Computed values

Compound	Space group	System	Functional	Remark	Result	experiment
orthorhombic iodine	-	-	diffusion Monte Carlo on cohesion (with LDA's fixed nodes, against r2SCAN+rVV10)	-	change in cohesive energy on going from DFT to diffusion QMC -0.17 eV/atom	-
Mg3O6Se	R-3	-	r²SCAN	-	E_f -2.12 eV/atom	-
AsO3Sb	F-43m	-	PBE	-	E_f -1.23 eV/atom	-
Ba2CaCl6	Fm-3m	-	PBE	-	ρ 3.42 g cm⁻³; energy relative to competing phases 205 meV per atom; energy of cohesion 3.95 eV/atom	-
Pd2ScY	Fm-3m	(110) surface	r²SCAN	-	surface energy γ 1.12 J/m^2	-
BN3U3	P2/m	-	r²SCAN	-	V/N 13.4 Å3/atom	-
Cu3TaS4 (copper tantalum sulfide)	I-42m	-	r²SCAN	-	magnetic moment 0.00 Bohr magnetons per atom	-
InNaPo2	I-42d	-	r2SCAN+rVV10	-	ρ 5.77 g cm⁻³; energy of cohesion 2.67 eV/atom	-
Mg6S8V	Fm-3m	-	a learned potential, which relaxed it where DFT didn't	-	MLIP-relaxed volume 18.07 Å3/atom; formation energy of the structure optimised solely with a machine-learnt potential -1.516 eV/atom; energy above hull (E_hull) from relaxation with only a machine learning interatomic potential 69 meV per atom	-
AuHgI3	I-42d	spin polarisation off	r2SCAN+rVV10	-	E_f -0.18 eV/atom	-
FeIr2	Immm	-	r²SCAN	-	magnetic moment 0.87 Bohr magnetons per atom	-
As3Ni2Pd4	Amm2	-	r²SCAN	-	V/N 14.4 Å3/atom	-
Li3SbS3 (lithium thioantimonite)	R3c	-	r²SCAN	-	shear modulus μ 20.1 GPa; tensile modulus 50 GPa	-
Co2MnSi	Pm-3m	-	PBE	-	magnetic moment 1.25 Bohr magnetons per atom	Co2MnSi (phase not stated): saturation moment per atom 1.25 μB (low temperature compared to Tc, SQUID magnetometry)
CoFeGeRu	F-43m	-	PBE	-	ρ 9.41 g cm⁻³; energy relative to competing phases 45 meV per atom; energy of cohesion 5.23 eV/atom; density of states at the Fermi energy 0.50 per eV per atom	-
CsSnI3 (cesium tin iodide)	C2/m	-	r2SCAN+rVV10	-	E_f -1.01 eV/atom	-
Bi2LuY	R-3m	-	r²SCAN	-	ρ 9.22 g cm⁻³; energy relative to competing phases 1 meV per atom; energy of cohesion 4.27 eV/atom; density of states at the Fermi energy 0.11 per eV per atom	-
Cu2BrCl	P4/nmm	-	r2SCAN+rVV10	-	bulk elastic modulus 26 GPa	-
La3Ru4Sn4	I-43m	-	r²SCAN	-	E_f -0.50 eV/atom	-
Ca2N3Nb	C2/m	-	PBE	-	ρ 4.57 g cm⁻³; energy of cohesion 5.57 eV/atom	-
Mg(BH4)2 (magnesium borohydride)	P-3m1	-	r2SCAN+rVV10	-	V/N 8.9 Å3/atom	-
LaRbSe2	R-3m	-	r2SCAN+rVV10	-	V/N 33.7 Å3/atom	volume 33.60 Å³/atom (153 K, diffraction)
LiBO2 (lithium metaborate)	Pna2_1	-	r²SCAN	-	shear modulus μ 32 GPa; tensile modulus 77 GPa	-
Al2CoMnPt2	P4/mmm	-	r²SCAN	the magnetic order is undecided	magnetic moment 0.00 Bohr magnetons per atom	-
TaSe2Cl2	P-1	-	HSE06	-	calculated E_gap 1.61 eV	-
NaBF4 (sodium fluoroborate)	P2_1/m	-	r²SCAN	-	shear modulus μ 7 GPa; tensile modulus 19 GPa	-
CrN2V	P-6m2	-	PBE	-	magnetic moment 0.00 Bohr magnetons per atom	-
Mg3Nd	Pm-3m	-	PBE	-	ρ 3.35 g cm⁻³; energy relative to competing phases 60 meV per atom; density of states at the Fermi energy 1.22 per eV per atom	-
Mg(OH)Cl (magnesium hydroxychloride)	P2_1/m	-	vdW-DF3-opt2	-	magnetic moment 0.00 Bohr magnetons per atom	-
Y2Hf2O7 (yttrium hafnate)	Amm2	-	HSE06	-	calculated smallest direct gap 4.53 eV	-
cubic strontium ferromolybdate	-	-	PBE	-	ρ 5.57 g cm⁻³; energy relative to competing phases 60 meV per atom; energy of cohesion 5.61 eV/atom; density of states at the Fermi energy 0.17 per eV per atom	Sr2FeMoO6 (double perovskite, P4/mmm): density 5714 kg/m³
MgMnTe2	P-4m2	-	r2SCAN+rVV10	-	ρ 4.32 g cm⁻³; energy relative to competing phases 13 meV per atom; energy of cohesion 3.35 eV/atom	-